PtNi in #166 by GGA-PBEsol => density of electronic states g(E) within roughly 0.2 eV on either side of the Fermi level 1.481 states/eV per atom, average Fermi velocity 3.339 10⁵ m/s, spin polarization ratio near the Fermi energy -63.27 %, highest spin magnetic moment among all atomic sites 0.758 Bohr magnetons; vs expt.: Ni0.5Pt0.5 (alloy, Fm-3m): ordered moment = 0.28 μB (for Ni, magnetic diffuse neutron scattering)
CaMgCuO3 in #44, under 12 GPa by rSCAN => density of electronic states g(E) within roughly 0.2 eV on either side of the Fermi level 0.111 states/eV per atom
Nb in Im-3m, at 4 GPa by GGA-PBEsol => density of electronic states g(E) within roughly 0.2 eV on either side of the Fermi level 1.456 states/eV per atom, average Fermi velocity 5.824 10⁵ m/s
HfTiWN3 in #156 by optB86b-vdW => density of electronic states g(E) within roughly 0.2 eV on either side of the Fermi level 0.492 states/eV per atom
TiVGeSi3 in #5, under uniaxial strain of -1.6% in the [001] direction by GGA-PBE => density of electronic states g(E) within roughly 0.2 eV on either side of the Fermi level 0.343 states/eV per atom, total energy per atom referenced to zero strain 3.729 meV per atom, tension-positive uniaxial stress -5.315 GPa
Cu in Im-3m by PBE+D3(BJ) => density of electronic states g(E) within roughly 0.2 eV on either side of the Fermi level 0.303 states/eV per atom, average Fermi velocity 10.95 10⁵ m/s, energy relative to fcc 34.11 meV per atom
NbW2Mo3 in #12, (010) biaxial strain, ε∥ = +1.6%, ε⊥ = 0 by GGA-PBEsol => density of electronic states g(E) within roughly 0.2 eV on either side of the Fermi level 0.471 states/eV per atom, total energy per atom referenced to zero strain 14.62 meV per atom, mean biaxial stress (tension positive) 9.373 GPa
PdNi3GeSi3 in #6, under biaxial strain of -0.75% in the (100) plane by GGA-PBEsol => density of electronic states g(E) within roughly 0.2 eV on either side of the Fermi level 0.269 states/eV per atom, total energy per atom referenced to zero strain 1.277 meV per atom, mean biaxial stress (tension positive) -2.063 GPa
Ni in Im-3m by r²SCAN => density of electronic states g(E) within roughly 0.2 eV on either side of the Fermi level 1.186 states/eV per atom, average Fermi velocity 3.673 10⁵ m/s, spin polarization ratio near the Fermi energy -73.91 %, highest spin magnetic moment among all atomic sites 0.661 Bohr magnetons; vs expt.: Ni (Fm-3m): ordered moment = 0.62 μB (for Ni, neutron scattering)
FeAs in #216 by GGA-PBEsol => density of electronic states g(E) within roughly 0.2 eV on either side of the Fermi level 0.840 states/eV per atom, average Fermi velocity 3.423 10⁵ m/s, ΔE relative to P63/mmc 532.9 meV per atom
orthorhombic NiGe in Pnma, +1.5% biaxial strain in the (001) plane, other dimensions held by AM05 => density of electronic states g(E) within roughly 0.2 eV on either side of the Fermi level 0.310 states/eV per atom
MgPbF6 in #123, under 1.5 GPa by GGA-PBE => density of electronic states g(E) within roughly 0.2 eV on either side of the Fermi level 0.323 states/eV per atom
TiTa4VC4 in #12, (001) biaxial strain, ε∥ = +2%, ε⊥ = 0 by GGA-PBE => density of electronic states g(E) within roughly 0.2 eV on either side of the Fermi level 0.276 states/eV per atom
RuIr in #187 by LDA => density of electronic states g(E) within roughly 0.2 eV on either side of the Fermi level 0.910 states/eV per atom, average Fermi velocity 5.335 10⁵ m/s, Drude ħω_p (rms average over x, y and z) 8.198 eV, free-carrier plasma energy in the ab plane 8.245 eV, unscreened plasma frequency along c 8.102 eV, direction-averaged ρλ 4.970 10⁻¹⁶ Ω m²
PtGeSTe in R3m by GGA-PBEsol => density of electronic states g(E) within roughly 0.2 eV on either side of the Fermi level 0.504 states/eV per atom, average Fermi velocity 8.408 10⁵ m/s
gray antimony (Sb), under biaxial strain of +2.25% in the (11-20) plane by r2SCAN+D4 (remark: doubtful: the k-mesh, or the interpolation on it, may be too coarse) => density of electronic states g(E) within roughly 0.2 eV on either side of the Fermi level 0.070 states/eV per atom